Calculated properties

[rev-vdW-DF2] monoclinic SbPO4 (antimony phosphate) [P2_1/m]: formation energy from the elements = -1.96 eV atom⁻¹
[r2SCAN] rhombohedral Sr2NF (strontium nitride fluoride) [R-3m]: mass per unit volume = 4.59 g/cm³, decomposition energy ΔEd (compound minus competing phases) = -55 meV atom⁻¹
[r²SCAN with the coupling to phonons] tetragonal Sc3BN [I4mm]: r2SCAN Sommerfeld coefficient = 11.58 mJ/(mol K²)
[HSE06] AgBiP2S6 [P21]: calculated minimum vertical gap between the valence and conduction bands = 2.39 eV [experiment: AgBiP2S6 (P-1): band gap = 1.7 eV (powder, 295 K, diffuse reflectance)]
[r²SCAN+rVV10] anti-CdCl2-type diyttrium carbide: plasma frequency maximized over polarization directions = 2.80 eV, average in-plane plasma frequency = 2.80 eV
[r2SCAN] orthorhombic K2SiO3 (potassium metasilicate) [Cmcm]: ε∞ = 2.38, lowest optical phonon frequency at Γ = 65 cm^-1, maximum zone-center phonon frequency with LO-TO splitting = 1091 cm^-1, mean wavenumber of the polar vibrational modes = 193 cm^-1
[PBEsol] tetragonal ordered AcHgIn0.5Ga2.5 [P-4m2]: ωln = 8.8 meV, λep⟨(ħω)²⟩ = 35 meV²
[r2SCAN] CaLuNi2P2 [P63/mmc]: formation energy from the elements = -1.17 eV atom⁻¹